Calculated properties

ZrO2 [P42/nmc], (100) surface, 9.1 Å film by DFT (PBE) => surface energy 1.33 J m-2 [observed: ZrO2 (tetragonal, P42/nmc): mean surface energy 0.9 J/m² (powder, nanostructure, surface enthalpy, nanocrystalline, area from XRD crystallite size, oxide melt solution calorimetry)]
Cu2TlTe2 [I4/mmm] by DFT (PBEsol) => DOS within ~0.4 eV of EF 0.350 states/eV per atom
WNbS2Te2 [P-6m2, no. 187], rhenium atom occupying a tungsten lattice site, 1-in-4 replacement by r2SCAN+rVV10 => a-axis length 3.361 Å, c 13.62 Å, mean distance between the dopant and its 6 nearest neighbours 2.430 Å, atomic volume change ΔΩ/Ω0 0.966 %
LaMnCoGe [R3m] by PW91 => net magnetization 0.64 Bohr magnetons per atom
ScYN2 [P4/mmm, no. 123] by DFT (r2SCAN) (remark: doubtful) => electron effective mass m* 0.23 mₑ
NiCo3Si2 [P2_1/m, no. 11], (010) surface plane, thickness t = 3.7 Å by DFT-LDA => surface energy 2.75 J m-2
Al2Ga3PAs4 [Cm, no. 8] by PET-OMAD-S (machine-learned potential) => average volume per atom 22.3 Å3/atom
ordered ZnS0.8Te0.2 [I-4m2, no. 119], (100) surface plane, thickness t = 3.9 Å by DFT (PBE) => E_vac − E_VBM 4.96 eV
aluminum (Al) [Fm-3m, no. 225], (001) surface plane, thickness t = 6.0 Å by DFT (PBEsol) => surface energy 1.09 J m-2 [observed: Al (Fm-3m): mean surface energy 1.08 J/m² (polycrystal)]
CoFeCeGe2 [I-4m2, no. 119], (100) surface plane, thickness t = 6.0 Å by DFT (PBEsol) (remark: doubtful) => mean nearest-neighbor separation 2.350 Å, film thickness (nucleus to nucleus) 4.585 Å, shortest interatomic contact 2.200 Å
SnSi2Ge3 [P3m1, no. 156] by DFT (PBEsol) => DOS within ~0.4 eV of EF 0.087 states/eV per atom
Al2AsSb [R3m] by SCAN => theoretical min. direct gap 0.681 eV
ordered Sn0.25Si0.25Ge0.5 [P3m1, no. 156], neutral tin vacancy (site 3 of 3), relative to the pure elements, supercell of 36 atoms by MACE-MPA-0 (machine-learned potential) => defect formation energy 1.39 eV
Al2Ga2PAs3 [P-4m2, no. 115], nitrogen atom occupying a phosphorus lattice site, 1-in-4 replacement by HSE06@PBE => theoretical largest energy gap near the Fermi level 1.160 eV, theoretical occupied-unoccupied gap 1.160 eV
YBCO (YBa2Cu3O7) by DFT (r2SCAN) => a-axis length 3.813 Å, unit cell dimension b 3.883 Å, c 11.63 Å [observed: a = 3.813, b = 3.881, c = 11.63 Å (diffraction, on the paper's own axes)]
FeSi-type ruthenium monosilicide, neutral silicon vacancy, 32-atom simulation cell by DFT (PBE) => theoretical occupied-unoccupied gap 0.000 eV
D03 NiFe3 by DFT (PBEsol) => average volume per atom 11.1 Å3/atom
TiGeO4 [Cmmm, no. 65] by DFT (r2SCAN) (remark: doubtful: it includes the strain energy of another functional's geometry) => heat of formation -2.58 eV per atom
AlIn2AsSb2 [Imm2, no. 44], selenium atom occupying an antimony lattice site (next to 4 In), 10% Se-doped, -4.5% (001) epitaxial strain ({001} in tetragonal indexing) by DFT (PBE) => a-axis length 4.270 Å, unit cell dimension b 4.308 Å, c 19.93 Å, mean distance between the dopant and its 4 nearest neighbours 2.762 Å, atomic volume change ΔΩ/Ω0 0.529 %
2H-WSSe [P6_3mc, no. 186], sheet, 1 monolayer by r2SCAN+D3(BJ) => electron effective mass m* 0.33 mₑ
nickel germanide (NiGe), (010) film, t ≈ 10 Å, outermost Ni atoms replaced with Pd by DFT (PBE) => mean nearest-neighbor separation 2.406 Å, thickness t measured between outermost atomic centres 8.614 Å, dNN between a substituted site and the rest of the film 2.405 Å
ordered W0.5Mo0.5O3 [Pmc2_1, no. 26], sheet, 2-layer by DFT (PBE) => hole effective mass (harmonic mean over directions) 1.185 mₑ
WCoBa2O6 [Fm-3m, no. 225], neutral barium vacancy, 30-atom simulation cell by DFT (PBEsol) => mean outward NN displacement Δr around the defect 0.036 Å, greatest distance moved by any host atom 0.093 Å
PtSnS4 [P2/m, no. 10] by LDA (VWN) => electron effective mass m* 0.45 mₑ
B1 niobium carbide, (001) surface plane, thickness t = 6.7 Å by DFT (PBE) => work function Φ 3.50 eV [observed: NbC (Fm-3m): work function 4.02 eV (298 K)]
Cu2SSe [P3m1] by PET-MAD-S 1.6 (machine-learned potential) => Voigt–Reuss–Hill shear modulus 22.03 GPa, Young's modulus (Voigt–Reuss–Hill average) 59.95 GPa, C11 107.9 GPa, C12 67.74 GPa, C13 36.04 GPa, C33 151.3 GPa
Ni2FeMn [I-4m2, no. 119] by MACE-MPA-0 (machine-learned potential) (remark: not the ground state) => bulk elastic modulus 159 GPa
Zn4CdSe3Te2 [R3m, no. 160], (11-20) surface plane, thickness t = 4.2 Å by DFT (PBEsol) => electron affinity χ 3.32 eV
Ga4AlAsP2Sb2 [Cm] by DFT (PBE) => hole effective mass (harmonic mean over directions) 0.085 mₑ, enthalpy of mixing ΔH_mix from the Cm end members Ga4AlAs3Sb2 and Ga4AlP3Sb2 3.923 meV per atom
NiFeBeSi [F-43m, no. 216], (110) surface plane, thickness t = 5.7 Å by DFT (PBE) (remark: doubtful) => theoretical VBM–CBM gap 0.00 eV
Te5Se [C2], Bi substituting for Se, 1 in 6 by rev-vdW-DF2 => theoretical occupied-unoccupied gap 0.000 eV
C14 Laves phase Mg2Ba by PET-MAD-S 1.6 (machine-learned potential) => heat of formation -0.13 eV per atom [observed: formation enthalpy -6.4 kJ/mol, or -0.022 eV/atom (MgZn2 type (C14), 298 K)]